First-principles data

1. baddeleyite-type hafnium dioxide, -3% biaxial strain in the (001) plane: HSE06@PBE calculated electronic band gap 6.06 eV [measured: unstrained HfO2 (monoclinic, P21/c): band gap 5.8 eV]
2. CoNi3SiGe3 in Pm: AM05 calculated electronic band gap 0.00 eV
3. rocksalt barium telluride: HSE06 calculated electronic band gap 1.96 eV
4. ordered Ge0.25Si0.75 in P-4m2, #115: GW (G0W0@PBE) calculated electronic band gap 0.83 eV
5. Zn2SnGeO6 in R3: HSE06@PBE calculated electronic band gap 3.69 eV
6. sodium germanate (Na2GeO3) in Cmc21, #36, at 15 GPa: HSE06@PBE calculated electronic band gap 5.54 eV
7. BeF2 in P6222: HSE06@PBE calculated electronic band gap 10.28 eV
8. GaAl2F9 in P4/mmm, #123: LAK calculated electronic band gap 6.75 eV
9. alpha-Si3N4 in P31c, -1% biaxial strain in the (0001) plane: HSE06@PBE calculated electronic band gap 6.28 eV [measured: unstrained Si3N4 (P31c): optical gap 5.6 eV (powder, diffuse reflectance edge)]
10. InAl5Sb6 in P31m, #157: PBE calculated electronic band gap 0.79 eV
11. ScGaN2 in P3m1: PBE0 calculated electronic band gap 3.87 eV
12. cadmium silicon arsenide (CdSiAs2) in R3m, #160, +2.4% biaxial strain in the (0001) plane: SCAN calculated electronic band gap 0.00 eV [measured: unstrained CdSiAs2 (I-42d): band gap 1.55 eV]
13. Sr2ZrTiO6 in P4mm, #99: HSE03 calculated electronic band gap 3.21 eV
14. boron antimonide (BSb), freestanding sheet: PBEsol calculated electronic band gap 0.32 eV
15. La2YLuO6 in P3m1: AM05 calculated electronic band gap 4.00 eV
16. InAlPSb in P3m1, -0.8% biaxial strain in the (10-10) plane: PBE calculated electronic band gap 0.00 eV
17. ZnTlGaO4 in R3m, #160, at 1.5 GPa: PBE calculated electronic band gap 0.51 eV
18. rubidium aluminate (RbAlO2) in Fd-3m, #227, +2.4% biaxial strain in the (001) plane, other dimensions held: HSE06@PBE calculated electronic band gap 4.84 eV
19. AlB2-type HfB2 in P6/mmm, +3% uniaxial strain along [0001], other dimensions held: WC calculated electronic band gap 0.00 eV [measured: unstrained HfB2 (P6/mmm): band gap 0 eV (a metal, no gap)]
20. InAlS3 in R3c, #161: PBE+D3(BJ) calculated electronic band gap 1.38 eV
21. ordered Ge0.625Si0.375 in P3m1, #156, +1% biaxial strain in the (0001) plane: HSE06@PBE calculated electronic band gap 0.77 eV
22. AuSn2Sb2 in C2/c, #15: PBEsol calculated electronic band gap 0.00 eV
23. rutile germanium oxide in P42/mnm, #136, +3% biaxial strain in the (001) plane, other dimensions held: HSE06@PBE calculated electronic band gap 2.45 eV [measured: unstrained GeO2 (rutile, P42/mnm): band gap 4.68 eV]
24. CdHgAsBr in R3m, -3.6% uniaxial strain along [0001], other dimensions held: HSEsol calculated electronic band gap 0.00 eV